- TaWMo2N4 (Amm2, No. 38): HSEsol+SOC computed E_gap 0.00 eV
- Y2RuNiZn (Imm2): hybrid DFT (HSE06) enthalpy of formation -0.46 eV atom⁻¹
- Mo2STe3 (P-3m1, No. 164): PBEsol+DMFT highest long-lived on-site d-electron moment in the paramagnetic (PM) phase 0.052 Bohr magnetons, max. instantaneous d moment 1.781 Bohr magnetons
- Cu2In2S3Te (C2, No. 5): DFT (r2SCAN) a-axis lattice constant 12.78 angstrom, unit-cell parameter b 5.712 angstrom, unit cell dimension c 5.679 angstrom, calculated density 5.184 g/cc, avg. NN distance r_NN 2.394 angstrom, angle β between the conventional lattice vectors a and c 116.2 °
- La2Si2O7 (C2/m, No. 12), same cell size and shape as La2Ti2O7: DFT (r2SCAN) low-frequency dielectric constant 17.1
- RuCu4Al5 (P4/m, No. 83): DFT-PBEsol enthalpy of formation -0.35 eV atom⁻¹
- Y2AlSi3 (Imm2, No. 44): BEEF-vdW volume per atom 19.7 Å3/atom
- V5Sn (Cmmm, No. 65): r2SCAN+SOC electronic DOS in a window of about ±0.2 eV centered on the Fermi energy 0.863 states/eV per atom
- Nb8Ag (I4/mmm, No. 139), (001)-plane biaxial strain: +0.5%: MVS computed E_gap 0.00 eV
- TiVP (P-62m, No. 189): MGGAC electronic DOS in a window of about ±0.2 eV centered on the Fermi energy 1.224 states/eV per atom
- RbPt2Se3 (R-3m, No. 166): DFT-PBEsol lowest optical phonon frequency at Γ (imaginary shown as negative) 39.96 cm^-1
- Ba2SrNa (Cmmm, No. 65), same cell size and shape as Ba2SrCa: DFT (r2SCAN) electrical resistivity at 300 K 59.1 μΩ cm
- Y3ZnAl2 (P4/mmm, No. 123): DFT (LDA) electronic DOS in a window of about ±0.4 eV centered on the Fermi energy 0.591 states/eV per atom
- TaInS2 (P-6m2, No. 187), uniaxial strain ∥ [0001]: +1.2%: DFT-PBEsol electronic DOS in a window of about ±0.2 eV centered on the Fermi energy 0.336 states/eV per atom, mean Fermi velocity ⟨v_F⟩ 5.165 10⁵ m/s, polarization-averaged intraband plasma energy 3.635 eV, ab-plane unscreened plasma frequency 3.909 eV, free-carrier plasma energy in the c direction 3.012 eV, product of resistivity and electron mean free path, averaged over directions 22.45 10⁻¹⁶ Ω m²
- Sn4S5O (Cm, No. 8): rVV10 enthalpy of formation -0.61 eV atom⁻¹
- 2H-TaS2, uniaxial strain ∥ [1-100]: -1.5%: HSE06+D3(BJ) (remark: without LO-TO splitting) highest Γ-point phonon frequency 423 cm^-1 [expt.: unstrained TaS2 (2H, P63/mmc): highest zone-centre phonon = 404 cm⁻¹ (single crystal, 300 K, Raman spectroscopy)]
- Cs2Na2SIBr (I4mm, No. 107): DFT-PBEsol volume per atom 38.6 Å3/atom
- Rb2TlRhF6 (Fm-3m, No. 225): B1WC (remark: without LO-TO splitting) highest Γ-point phonon frequency 543 cm^-1
- Ti3TaN (Pm-3m, No. 221): DFT (r2SCAN) a-axis lattice constant 4.163 angstrom, calculated density 7.794 g/cc, avg. NN distance r_NN 2.254 angstrom
- FeV2S6 (C2/m, No. 12): MVS electronic DOS in a window of about ±0.2 eV centered on the Fermi energy 0.437 states/eV per atom
- Sc8In2AlGa (Imm2, No. 44): DFT-PBEsol volume per atom 21.3 Å3/atom
- CdMgZn2Te4 (I-4): DFT-PBEsol n_∞ (orientational average) 2.827
- HfSnS4 (Cm, No. 8): r2SCAN+D3(BJ) Γ-point frequency of the computational cell's topmost phonon branch 360.5 cm^-1
- ScGaS3 (P21/m, No. 11): HSE06+D3 average nearest-neighbor distance around Ga (CN = 4) 2.284 angstrom